Relaxed structures from a DFT study of Mn on As's site in As2Se3 (C2/m)

They can include metastable forms and reference structures, such as a clean host or a free molecule. Learned potentials proposed many of the starting structures, and made any amorphous part.

A periodic cell (19 As, 1 Mn and 30 Se atoms, charge +2, net moment 4 μB), relaxed in DD-RSH-CAM:
50
Lattice="-0.8078 0 9.4708 6.8407 -9.333 0.0162 6.8407 9.333 0.0162" pbc="T T T"
Se 5 -5.63 0.263
Se 5.044 -1.962 0.297
Se 11.829 0 0.297
Se 5.046 1.963 0.29
Se 5.005 5.631 0.254
As 9.538 -3.714 1.324
As 9.513 0.003 1.262
As 9.529 3.719 1.313
As 2.753 -1.859 1.353
As 2.76 1.853 1.356
Se 7.027 -0.002 2.608
Se 7.074 3.769 2.643
Se 7.085 -3.773 2.652
Se 7.166 -7.449 2.767
Se 7.158 7.446 2.757
Se 10.204 -1.841 3.14
Se 10.2 1.853 3.131
Se 3.441 -3.798 3.24
Se 3.493 -0.013 3.248
Se 3.454 3.795 3.268
As 7.949 -1.871 3.985
As 7.947 1.871 3.98
As 8.061 -5.581 4.138
As 1.254 -0.006 4.115
As 8.05 5.573 4.121
As 4.847 -5.599 5.447
As 4.823 -1.895 5.389
As 4.816 1.898 5.378
As 4.834 5.599 5.435
As 11.739 0.003 5.461
Se 9.448 -3.669 6.299
Se 2.604 -1.911 6.28
Se 9.474 0.004 6.273
Se 2.602 1.893 6.274
Se 9.455 3.671 6.296
Se 5.789 -7.477 6.835
Se 5.764 -3.745 6.826
Se 5.698 -0.003 6.763
Se 5.76 3.746 6.81
Se 5.787 7.482 6.827
As 10.179 -1.873 8.14
Mn 3.363 -0.003 8.119
As 10.173 1.87 8.144
As 3.368 -3.717 8.205
As 3.366 3.719 8.203
Se 7.858 -1.924 9.182
Se 7.851 1.909 9.171
Se 7.89 5.688 9.247
Se 7.897 -5.687 9.261
Se 0.999 0.005 9.407

A periodic cell (19 As, 1 Mn and 30 Se atoms, charge -3, net moment 3 μB), relaxed in DD-RSH-CAM:
50
Lattice="-0.8078 0 9.4708 6.8407 -9.333 0.0162 6.8407 9.333 0.0162" pbc="T T T"
Se 5.079 -1.932 0.197
Se 5.077 1.935 0.194
Se 4.996 -5.677 0.292
Se 11.804 -0.004 0.308
Se 4.992 5.673 0.283
As 2.793 -1.858 1.23
As 2.788 1.852 1.236
As 9.594 -3.558 1.401
As 9.599 3.563 1.407
As 9.585 0.006 1.565
Se 6.957 -0.002 2.699
Se 7.059 -3.791 2.795
Se 7.052 3.791 2.786
Se 7.278 -7.473 2.892
Se 7.276 7.465 2.89
Se 10.268 -1.816 3.128
Se 10.263 1.817 3.134
Se 3.61 -3.793 3.305
Se 3.692 -0.004 3.258
Se 3.614 3.783 3.312
As 7.543 -1.893 4.192
As 1.47 -0.003 4.163
As 7.518 1.894 4.188
As 8.261 -5.633 4.278
As 8.258 5.629 4.27
As 4.937 -1.915 5.176
As 4.909 1.916 5.167
As 4.732 -5.614 5.339
As 4.722 5.613 5.333
As 11.543 -0.001 5.471
Se 9.353 -3.68 6.259
Se 2.555 -1.903 6.291
Se 9.31 0 6.347
Se 2.542 1.896 6.288
Se 9.365 3.681 6.268
Se 5.794 -3.773 6.629
Se 5.72 -0.001 6.599
Se 5.78 3.771 6.621
Se 5.727 -7.494 6.738
Se 5.717 7.492 6.741
Mn 3.402 -0.001 8.006
As 3.31 -3.679 8.098
As 3.308 3.683 8.112
As 10.117 -1.84 8.219
As 10.125 1.846 8.229
Se 7.907 -5.741 9.189
Se 7.838 -1.956 9.222
Se 7.845 1.954 9.22
Se 7.913 5.734 9.182
Se 1.067 -0.002 9.329

A periodic cell (19 As, 1 Mn and 30 Se atoms, charge -4, net moment 2 μB), relaxed in DD-RSH-CAM:
50
Lattice="-0.8078 0 9.4708 6.8407 -9.333 0.0162 6.8407 9.333 0.0162" pbc="T T T"
Se 5.07 -1.854 0.126
Se 5.03 1.867 0.076
Se 5.039 -5.679 0.268
Se 11.862 -0.003 0.28
Se 5.024 5.705 0.305
As 2.812 -1.858 1.187
As 2.788 1.854 1.207
As 9.67 -3.548 1.429
As 9.687 3.54 1.424
As 9.7 0.037 1.617
Se 6.977 0.001 2.682
Se 7.067 -3.781 2.823
Se 7.051 3.816 2.769
Se 7.329 -7.51 2.948
Se 7.294 7.477 2.915
Se 10.409 1.843 3.11
Se 10.355 -1.791 3.155
Se 3.792 -0.021 3.24
Se 3.631 -3.784 3.321
Se 3.663 3.752 3.339
As 7.527 -1.883 4.192
As 1.578 -0.013 4.185
As 7.324 1.898 4.231
As 8.244 5.601 4.22
As 8.318 -5.67 4.325
As 4.927 1.89 5.06
As 4.997 -1.899 5.158
As 4.678 -5.604 5.347
As 4.692 5.605 5.315
As 11.444 -0.014 5.475
Se 9.316 -3.679 6.24
Se 2.558 -1.861 6.338
Se 9.328 3.705 6.317
Se 9.244 -0.002 6.4
Se 2.269 1.862 6.445
Se 5.803 -3.781 6.629
Se 5.738 0.004 6.574
Se 5.711 3.748 6.604
Se 5.635 -7.501 6.735
Se 5.69 7.494 6.721
Mn 3.36 0.008 7.931
As 3.309 -3.636 8.046
As 3.185 3.584 7.983
As 10.123 1.862 8.218
As 10.144 -1.857 8.256
Se 7.922 5.758 9.158
Se 7.864 -5.707 9.276
Se 7.879 -1.975 9.272
Se 1.048 -0.003 9.336
Se 7.862 1.965 9.27

A periodic cell (19 As, 1 Mn and 30 Se atoms, charge -4, net moment 4 μB), relaxed in DD-RSH-CAM with forces of up to 0.14 eV/Å left:
50
Lattice="-0.8078 0 9.4708 6.8407 -9.333 0.0162 6.8407 9.333 0.0162" pbc="T T T"
Se 5.051 1.931 0.132
Se 5.095 -1.899 0.162
Se 5.023 -5.686 0.253
Se 11.843 0.01 0.275
Se 5.03 5.709 0.31
As 2.827 -1.868 1.192
As 2.803 1.864 1.228
As 9.654 -3.542 1.427
As 9.668 3.535 1.419
As 9.668 0.032 1.615
Se 6.977 0.012 2.668
Se 7.082 -3.782 2.808
Se 7.054 3.824 2.767
Se 7.304 7.478 2.912
Se 7.318 -7.504 2.958
Se 10.407 1.843 3.087
Se 10.337 -1.788 3.165
Se 3.776 -0.025 3.24
Se 3.632 -3.791 3.316
Se 3.66 3.756 3.33
As 7.523 -1.883 4.173
As 1.557 -0.02 4.181
As 7.318 1.9 4.226
As 8.251 5.601 4.241
As 8.334 -5.691 4.363
As 4.918 1.898 5.05
As 4.975 -1.911 5.157
As 4.674 -5.617 5.346
As 4.7 5.603 5.313
As 11.454 -0.007 5.467
Se 9.326 -3.67 6.235
Se 2.568 -1.887 6.3
Se 9.322 3.711 6.313
Se 9.251 -0.013 6.387
Se 2.247 1.895 6.438
Se 5.796 -3.79 6.619
Se 5.725 0.002 6.568
Se 5.719 3.748 6.599
Se 5.693 7.5 6.716
Se 5.635 -7.507 6.751
Mn 3.411 0.011 7.956
As 3.192 3.606 7.987
As 3.308 -3.666 8.067
As 10.108 1.849 8.195
As 10.152 -1.856 8.277
Se 7.914 5.768 9.15
Se 7.875 -5.698 9.288
Se 7.868 -1.973 9.261
Se 1.096 0.003 9.317
Se 7.846 1.948 9.268

A periodic cell (20 As and 30 Se atoms), relaxed in HSE06:
50
Lattice="-0.8078 0 9.4708 6.8407 -9.333 0.0162 6.8407 9.333 0.0162" pbc="T T T"
Se 5.037 -5.633 0.34
Se 5.045 -1.856 0.33
Se 11.892 -0.036 0.255
Se 5.02 1.934 0.292
Se 4.949 5.644 0.372
As 2.767 -1.919 1.259
As 2.707 1.794 1.313
As 9.54 -3.782 1.422
As 9.596 3.71 1.352
As 9.3 -0.004 1.452
Se 7.129 0.128 2.65
Se 7.103 -7.541 2.661
Se 7.084 3.826 2.667
Se 7.076 7.47 2.668
Se 7.127 -3.84 2.945
Se 3.446 -3.694 3.197
Se 10.292 -1.88 3.249
Se 3.435 0.005 3.178
Se 3.472 3.691 3.159
Se 10.219 1.953 3.278
As 1.194 -0.043 4.006
As 7.957 1.933 4.03
As 8.034 5.639 4.026
As 8.101 -5.751 4.111
As 8.269 -2.207 4.435
As 4.78 5.623 5.307
As 4.839 -5.608 5.415
As 4.9 -1.858 5.421
As 11.618 0 5.447
As 4.819 1.881 5.427
Se 9.314 -3.769 6.106
Se 2.677 -1.846 6.321
Se 9.406 0.053 6.327
Se 2.603 1.855 6.334
Se 9.478 3.793 6.334
Se 5.797 -7.477 6.738
Se 5.866 -3.739 6.727
Se 5.846 0.023 6.745
Se 5.729 3.816 6.701
Se 5.708 7.421 6.717
As 3.376 -3.833 8.145
As 3.371 -0.093 8.142
As 10.199 1.786 8.245
As 10.129 -1.788 8.335
As 3.293 3.643 8.274
Se 1.097 -0.033 9.123
Se 7.952 5.593 9.149
Se 7.855 -5.605 9.239
Se 7.893 1.877 9.231
Se 7.796 -1.815 9.33

A periodic cell (19 As, 1 Mn and 30 Se atoms, charge +1, net moment 3 μB), relaxed in DD-RSH-CAM:
50
Lattice="-0.8078 0 9.4708 6.8407 -9.333 0.0162 6.8407 9.333 0.0162" pbc="T T T"
Se 5 -5.622 0.278
Se 5.035 -1.932 0.3
Se 11.849 -0.001 0.329
Se 5.035 1.934 0.294
Se 5.003 5.62 0.269
As 9.525 -3.73 1.325
As 2.752 -1.85 1.326
As 9.55 0.001 1.302
As 2.753 1.851 1.326
As 9.52 3.731 1.324
Se 7.046 -0.001 2.624
Se 7.073 -3.76 2.673
Se 7.066 3.758 2.669
Se 7.133 -7.46 2.786
Se 7.129 7.458 2.783
Se 10.212 -1.842 3.196
Se 10.208 1.848 3.192
Se 3.435 -3.795 3.265
Se 3.476 -0.006 3.263
Se 3.441 3.792 3.274
As 7.957 -1.866 4.014
As 7.953 1.865 4.011
As 8.049 -5.594 4.141
As 1.234 -0.003 4.131
As 8.043 5.59 4.133
As 4.752 -1.898 5.343
As 4.752 1.897 5.34
As 4.812 -5.608 5.431
As 4.806 5.609 5.424
As 11.682 0.002 5.462
Se 9.431 -3.669 6.333
Se 2.552 -1.901 6.282
Se 9.443 0.001 6.316
Se 2.552 1.892 6.278
Se 9.435 3.669 6.338
Se 5.642 -0.003 6.716
Se 5.769 -7.477 6.821
Se 5.746 -3.732 6.773
Se 5.743 3.731 6.767
Se 5.767 7.478 6.817
Mn 3.353 -0.002 8.1
As 3.373 -3.724 8.204
As 10.18 -1.872 8.167
As 10.179 1.87 8.171
As 3.373 3.722 8.197
Se 7.866 -1.894 9.206
Se 7.865 1.886 9.202
Se 7.888 5.659 9.246
Se 7.889 -5.66 9.252
Se 1.006 0.001 9.362

A periodic cell (19 As, 1 Mn and 30 Se atoms, net moment 4 μB), relaxed in DD-RSH-CAM:
50
Lattice="-0.8078 0 9.4708 6.8407 -9.333 0.0162 6.8407 9.333 0.0162" pbc="T T T"
Se 5.011 -5.613 0.274
Se 5.052 -1.916 0.284
Se 11.857 0.003 0.339
Se 5.064 1.909 0.297
Se 5.012 5.621 0.286
As 9.529 -3.736 1.315
As 2.768 -1.844 1.307
As 9.569 0.003 1.303
As 2.764 1.841 1.313
As 9.524 3.733 1.313
Se 7.065 -0.007 2.64
Se 7.085 -3.751 2.689
Se 7.08 3.753 2.69
Se 7.159 -7.466 2.816
Se 7.16 7.468 2.82
Se 10.236 -1.842 3.185
Se 10.23 1.835 3.187
Se 3.468 -3.807 3.282
Se 3.52 0.002 3.274
Se 3.472 3.811 3.271
As 7.994 -1.865 4.021
As 7.981 1.864 4.021
As 8.08 -5.592 4.146
As 1.289 -0.002 4.164
As 8.078 5.595 4.156
As 4.732 -1.895 5.294
As 4.744 1.901 5.298
As 4.806 -5.601 5.404
As 11.659 -0.006 5.45
As 4.811 5.6 5.41
Se 9.439 -3.672 6.335
Se 2.546 -1.889 6.257
Se 9.428 -0.009 6.323
Se 2.555 1.901 6.26
Se 9.433 3.665 6.317
Se 5.754 -3.723 6.728
Se 5.635 -0.002 6.67
Se 5.768 3.725 6.729
Se 5.768 -7.486 6.794
Se 5.767 7.48 6.799
Mn 3.362 0.005 8.081
As 3.397 -3.72 8.209
As 10.174 -1.877 8.16
As 10.181 1.867 8.164
As 3.406 3.714 8.221
Se 7.903 -5.664 9.23
Se 7.874 -1.888 9.182
Se 7.867 1.886 9.191
Se 7.901 5.664 9.231
Se 1.011 -0.011 9.345
